crystal & space group & case & theory & remark & result & measured \\
\hline
TiPtSe₂Te₂ & - & point defect Bi_Te (next to 3 Ti) in a sheet, site fraction 1/8 & rev-vdW-DF2 & - & average DOS within approximately ±0.4 eV of the Fermi level 0.407 states/eV per atom & - \\
Sb₄SSe₃I₄ & Pm & neutral point defect Se_I (site 3 of 4), 24-atom supercell, elemental reference states & PBE+D3(BJ) & - & defect formation enthalpy ΔHf 1.67 eV & - \\
Y2ScInN4 & C2/m & - & PET-OMat-S (machine-learned potential) & - & mean atomic volume 13.5 Å³/atom & - \\
Li2NbBiO6 & R-3 & (11-20) surface, 10.4 Å film & HSE06@PBE & - & electron affinity χ 6.00 eV & - \\
Cd₂ZnO₃ & C2/m & - & DFT (PBEsol) & doubtful & average DOS within approximately ±0.4 eV of the Fermi level 0.034 states/eV per atom & - \\
TaFeSb & I4̄m2 & neutral point defect V_Ta, -0.5% biaxial strain in the (001) plane of the ordered structure, 24-atom supercell & TPSS & doubtful: the moment doesn't fit the electron count, so bands are partly filled on this k-mesh & total magnetic moment per cell 1.338 μB; maximum spin magnetic moment on a single atom 0.412 μB & - \\
germanium (001) & - & H-capped slab of thickness 21.3 Å & DFT (PBEsol) & - & E_vac − E_VBM 4.39 eV & - \\
indium antimonide & - & (110)-oriented slab, roughly 9 angstroms thick & DFT-LDA & - & electron affinity χ 4.07 eV & - \\
Rh₂CoNiTiAl₃ & Amm2 & - & DFT-LDA & doubtful: it includes the strain energy of another functional's geometry & E_form -0.82 eV/atom & - \\
hexagonal lanthanum oxide (0001) & - & 12.4 Å thick film & PBE+D4 & - & calculated band-gap energy 4.04 eV & bulk La2O3 (P-3m1): band gap 5.5 eV \\
Ta₂CSe & Imm2 & - & DFT (PBEsol) & - & mean atomic volume 14.2 Å³/atom & - \\
CuSn4 & Ccce & (110) surface, 8.3 Å film & DFT (PBE) & - & vacuum work function 4.12 eV & - \\
Pt₆Se₅STe₆ & P31m & - & PBE+D3(BJ) & - & E_form -0.37 eV/atom & - \\
Ti₃Co₃Si₂Ge & P6̄ & - & MACE-MPA-0 (machine-learned potential) & - & incompressibility 186 GPa & - \\
TiTaNbC₃ (110) & I4mm & 4.4 Å thick film & DFT (PBE) & - & mean nearest-neighbor separation 2.146 angstrom; distance between the top and bottom atomic planes of the slab 2.289 angstrom; min. internuclear distance 2.133 angstrom & - \\
hexagonal cadmium sulfide (101̄0) & - & 3.6 Å thick film & DFT (PBEsol) & - & calculated minimum vertical band gap 1.961 eV & bulk CdS (wurtzite, P63mc): band gap 2.58 eV (exciton reflectance) \\